{"formula": "BaCdVO4", "sg": "I4mm", "xc": "DFT-PBEsol", "computed band gap [eV]": 0.00}
{"formula": "In3GaAs2Sb2", "sg": "P-4m2", "xc": "DFT-PBE", "remark": "without LO-TO splitting", "highest-frequency Γ mode without LO–TO splitting [cm^-1]": 206}
{"formula": "Lu2In3Sn3", "sg": "Pmm2", "xc": "WC", "ΔHf [eV/atom]": -0.39}
{"formula": "HfMn3Fe3SiGe5", "sg": "P2", "case": "-1.6% biaxial strain in the (100) plane", "xc": "AM05", "magnetization M [μ_B/atom]": 0.69}
{"formula": "CdZnO2", "sg": "P3m1", "xc": "DFT-PBEsol", "lowest Γ-point phonon frequency excluding acoustic modes (imaginary reported as negative) [cm^-1]": 62.34}
{"formula": "B2 potassium iodide", "case": "+1.6% biaxial strain in the (110) plane", "xc": "DFT (LDA)", "computed band gap [eV]": 3.02, "experimental value": "unstrained KI (rocksalt, Fm-3m): band gap 6.2 eV"}
{"formula": "Al2AsSb", "sg": "R3m", "xc": "HSE06@PBE", "computed smallest valence-to-conduction band gap at the same k-point [eV]": 1.079}
{"formula": "HfNbTi2O8", "sg": "P2", "xc": "DFT-PBEsol", "remark": "doubtful", "density of states N(E) averaged over approximately EF ± 0.4 eV [states/eV per atom]": 0.324, "spin polarization near EF [%]": 32.92}
{"formula": "As2Sb2S3Te2Se", "case": "nanosheet", "xc": "DFT-PBE", "remark": "doubtful", "ionization energy [eV]": 4.92}
{"formula": "MgHf2Nb", "sg": "Pmm2", "xc": "DFT-PBEsol", "density of states N(E) averaged over approximately EF ± 0.2 eV [states/eV per atom]": 1.034, "Fermi-surface average of vF [10⁵ m/s]": 2.151}
{"formula": "InAlN2", "sg": "Cm", "case": "-0.8% biaxial strain in the (001) plane", "xc": "MACE-MPA-0 (machine-learned potential)", "ΔE vs. the undeformed cell [meV/atom]": 1.312, "average in-plane stress (σxx + σyy)/2 (tensile > 0) [GPa]": -2.024}
{"formula": "LaTiSi2", "sg": "Pmn2_1", "case": "+0.5% biaxial strain in the (001) plane", "xc": "DFT-r2SCAN", "density of states N(E) averaged over approximately EF ± 0.2 eV [states/eV per atom]": 0.609}
{"formula": "ZrGeO4", "sg": "Cmmm", "xc": "DFT-PBE", "ΔHf [eV/atom]": -2.43}
{"formula": "CaWO4 (calcium tungstate)", "sg": "I4_1/amd", "xc": "PET-MAD-S 1.6 (machine-learned potential)", "C44 [GPa]": 26.86, "ν (Hill average)": 0.331, "longitudinal wave speed cL in a polycrystal [km s⁻¹]": 4.768, "transverse sound velocity vt of the polycrystalline aggregate [km s⁻¹]": 2.396, "Debye temperature ΘD from the average sound velocity [K]": 323.8, "experimental value": "CaWO4 (I41/a): Debye temperature 246.5 K (from elastic constants extrapolated to 0 K, counting 2 ions (Ca, WO4) per formula unit); CaWO4 (tetragonal, I41/a): Poisson's ratio 0.299 (293 K, Hill average of measured adiabatic single-crystal elastic constants), longitudinal speed of sound 4.553 km/s (295 K, Hill average of measured adiabatic single-crystal elastic constants), transverse speed of sound 2.465 km/s (295 K, Hill average of single-crystal elastic constants)"}
{"formula": "CrZrF6", "sg": "Fm-3m", "xc": "RPBE", "density of states N(E) averaged over approximately EF ± 0.2 eV [states/eV per atom]": 0.537, "spin polarization near EF [%]": 100, "highest spin moment of any atom [Bohr magnetons]": 3.721}
{"formula": "IrPt2Ni5Si8", "sg": "Pm", "case": "-2.4% biaxial strain in the (001) plane", "xc": "DFT (LDA)", "density of states N(E) averaged over approximately EF ± 0.4 eV [states/eV per atom]": 0.260}
{"formula": "VMoO5", "sg": "P4/n", "case": "-2.4% biaxial strain in the (001) plane", "xc": "DFT (LDA)", "density of states N(E) averaged over approximately EF ± 0.4 eV [states/eV per atom]": 0.258, "spin polarization near EF [%]": 15.36, "highest spin moment of any atom [Bohr magnetons]": 0.318, "experimental value": "unstrained VMoO5 (P4/n): ordered moment 0.41 μB (for V, 2 K, neutron powder diffraction)"}
{"formula": "NaLiTaNbO6", "sg": "R3", "case": "+3.6% uniaxial strain along [0001]", "xc": "DFT-PBE", "ΔE vs. the undeformed cell [meV/atom]": 0.746, "longitudinal stress in uniaxial tension (+) or compression (−) [GPa]": 0.805}
{"formula": "Al4P2AsSb", "sg": "Cm", "xc": "DFT-PBE", "remark": "doubtful", "conduction-band effective mass [m0]": 0.34}
{"formula": "W2TiVO8", "sg": "Cmm2", "xc": "DFT-r2SCAN", "V/N [A^3/atom]": 10.7}
{"formula": "HBr (hydrogen bromide)", "sg": "I4mm", "xc": "HSE06@PBE", "computed smallest valence-to-conduction band gap at the same k-point [eV]": 5.413}
{"formula": "MgZnO2", "sg": "P3m1", "case": "+0.5% biaxial strain in the (0001) plane", "xc": "DFT (LDA)", "remark": "without LO-TO splitting", "highest-frequency Γ mode without LO–TO splitting [cm^-1]": 556}
{"formula": "grattarolaite (Fe3PO7)", "sg": "R3m", "case": "-2.4% biaxial strain in the (0001) plane", "xc": "DFT-PBE", "remark": "not the ground state; doubtful", "hole conductivity effective mass (directional harmonic mean) [m0]": 2.481}
{"formula": "Zr4Al2CN", "sg": "P-3m1", "case": "-3% uniaxial strain along [11-20]", "xc": "DFT-PBEsol", "computed band gap [eV]": 0.00}
{"formula": "Na4ZrCO6", "sg": "C2", "xc": "DFT-PBEsol", "computed band gap [eV]": 3.43}
{"formula": "AuAg2", "sg": "Fm-3m", "xc": "DFT-PBE", "Fermi-surface average of vF [10⁵ m/s]": 11.13, "C11 [GPa]": 64.53, "C12 [GPa]": 71.58, "C44 [GPa]": -4.57}
{"formula": "SnLa2TiO6", "sg": "R-3", "xc": "DFT-PBE", "ρ_calc [g/cm³]": 6.044, "mean nearest-neighbour distance [Å]": 2.116, "lattice parameter a [Å]": 6.069, "lattice parameter c [Å]": 13.96, "mean distance d_avg of the 6 nearest atoms from the Sn site [Å]": 2.452}
{"formula": "Hf2CoPt3Si4", "sg": "C222", "xc": "LAK", "remark": "doubtful: it includes the strain energy of another functional's geometry", "ΔHf [eV/atom]": -0.69}
{"formula": "Ag5CuIn2", "sg": "Pmm2", "case": "+5.4% shear strain between [100] and [001]", "xc": "DFT-PBE", "mean nearest-neighbour distance [Å]": 2.858, "d_min(Ag–first shell) [Å]": 2.857, "maximum first-shell bond length around silver [Å]": 3.055}
{"formula": "SnGeSi2O8", "sg": "Pm", "xc": "DFT (LDA)", "computed smallest valence-to-conduction band gap at the same k-point [eV]": 2.107}
{"formula": "LiPb2O6I", "sg": "Fm-3m", "xc": "AM05", "remark": "doubtful", "hole conductivity effective mass (directional harmonic mean) [m0]": 1.794}
{"formula": "WGeSi2O8", "sg": "P3m1", "xc": "DFT (LDA)", "hole conductivity effective mass (directional harmonic mean) [m0]": 2.502}